Simulation summary

MgCd2ZnS4 (space group P3m1) by SevenNet-0+D3(BJ) (machine-learned potential) → modulus of rigidity (Hill average) 18.40 GPa, Hill-averaged Young's modulus 50.12 GPa, elastic constant C11 84.43 GPa, elastic constant C12 49.55 GPa, elastic constant C13 43.69 GPa, elastic constant C33 103.3 GPa
Sb2SeTe2, sheet, +0.75% biaxial strain in its plane by GGA-PBEsol (remark: doubtful) → ionisation energy 5.5 eV
GaAl2PAs2 (space group P3m1), +1.5% uniaxial strain along [0001] by r²SCAN → m_h* (harmonic average over directions) 0.220 mₑ, elastic strain energy 2.241 meV per atom, uniaxial stress σ (positive in tension) 2.185 GPa
CrMoN2 (space group Pmm2) by GGA-PBE → volume per atom 9 Å^3/atom
HgZnTe2 (space group P3m1), +1.5% uniaxial strain along [0001], other dimensions held by PBE0 → calculated minimum vertical band gap 1.369 eV
vanadium disulfide, two-dimensional crystal, on the lattice of VSe2 by WC → work function Φ 5.6 eV
TaWMoP3 (space group R3) by GGA-PBEsol → ρ_0 × λ (∥ c) 8.298 10⁻¹⁶ Ω m²
GaSbI (space group P-3m1) by vdW-DF-C09 → E_f -0.2 eV/atom
indium(III) antimonide by SCAN → volume per atom 35 Å^3/atom [experiment: volume 34.12 Å³/atom (diffraction)]
tin(IV) selenide (space group I-42d) by MACE-MPA-0 (machine-learned potential) (remark: doubtful: it relaxed to a cell whose proportions differ from the given one's by over 8%) → min. optical phonon freq. at Γ (imag. as negative) 31.71 cm⁻¹
hafnium tetrachloride (space group P2/c), -0.5% uniaxial strain along [001] by PBE+D3(BJ) → calculated minimum vertical band gap 3.897 eV
IrCu (space group Pm-3m) by r²SCAN (remark: doubtful) → magnetic moment per atom 0.5 μB/atom
orthorhombic ZnGeN2 (space group Pna21), +3% biaxial strain in the (001) plane by DFT-LDA → m_h* (harmonic average over directions) 0.404 mₑ, elastic strain energy 24.55 meV per atom, mean biaxial stress (tension positive) 11.15 GPa
Sn3Ge5 (space group P-43m) by GGA-PBEsol → density of states at the Fermi energy 0.053 states/eV per atom
Au4In (space group P-6m2) by PET-OMat-S (machine-learned potential) (remark: doubtful: it relaxed to a cell whose proportions differ from the given one's by over 8%) → min. optical phonon freq. at Γ (imag. as negative) 17.55 cm⁻¹
calcite-type ferric borate (space group R-3c), +1.6% uniaxial strain along [0001] by r²SCAN (remark: not the ground state) → maximum local spin moment 4.213 μ_B, elastic strain energy 1.243 meV per atom, uniaxial stress σ (positive in tension) 3.058 GPa [experiment: unstrained FeBO3 (R-3c): ordered moment 4.7 μB (for Fe, 77 K)]